{"compound": "MnFePt3Ni3", "space_group": "P-4m2", "system": "+3% biaxial strain in the (001) plane", "method": "DFT-PBE", "DOS near E_F (about ±0.2 eV) [states/eV per atom]": 0.673, "near-E_F spin polarization [%]": -28.62, "highest spin magnetic moment among all atomic sites [μ_B]": 3.722, "E_strain [meV per atom]": 16.84, "average in-plane stress (tensile positive) [GPa]": 6.442}
{"compound": "SnSi5C6", "space_group": "P3m1", "method": "DFT-PBEsol", "calculated band gap [eV]": 0.80}
{"compound": "rutile VO2", "space_group": "P42/mnm", "method": "SevenNet-0 (machine-learned potential)", "remark": "doubtful: it relaxed to a cell whose proportions differ from the given one's by over 8%", "mean atomic volume [Å³ per atom]": 10.3, "lab value": "volume = 9.77 Å³/atom (diffraction)"}
{"compound": "2H-GaS", "system": "started as P63/mmc", "method": "SevenNet-0+D3(BJ) (machine-learned potential)", "mean atomic volume [Å³ per atom]": 21.7, "lab value": "volume = 21.57 Å³/atom (diffraction)"}
{"compound": "Mg5In", "space_group": "R32", "method": "DFT-r2SCAN", "mean atomic volume [Å³ per atom]": 22.4}
{"compound": "Ag2MnSiO4", "space_group": "P-3m1", "system": "+4.5% biaxial strain in the (0001) plane, other dimensions held", "method": "PBE+D3(BJ)", "mean distance to the closest neighbouring atom [Å]": 2.081, "distance from silicon to the closest atom in its first coordination shell [Å]": 1.876, "distance from silicon to the furthest atom in its first coordination sphere [Å]": 1.876}
{"compound": "PtPdTi2Ge4", "space_group": "Pm", "method": "PET-OMat-S (machine-learned potential)", "remark": "without LO-TO splitting", "highest Γ-point phonon frequency [1/cm]": 273}
{"compound": "ordered MgSn0.5Si0.5O3", "space_group": "R3", "system": "+3% uniaxial strain along [0001], other dimensions held", "method": "DFT (LDA)", "directionally averaged hole effective mass (harmonic mean) [m_e]": 2.148}
{"compound": "Li2AgH3", "space_group": "C2/m", "method": "HSE06@PBE", "calculated direct band gap [eV]": 1.844}
{"compound": "HfWN2", "space_group": "P3m1", "method": "rSCAN", "remark": "doubtful: it includes the strain energy of another functional's geometry", "heat of formation [eV atom⁻¹]": -0.78}
{"compound": "HfRuSe4", "space_group": "P4/mmm", "method": "DFT-PBE", "heat of formation [eV atom⁻¹]": -0.47}
{"compound": "Ta4TiNbC2N4", "space_group": "P3m1", "method": "DFT-PBE", "remark": "doubtful", "highest spin magnetic moment among all atomic sites [μ_B]": 0.428}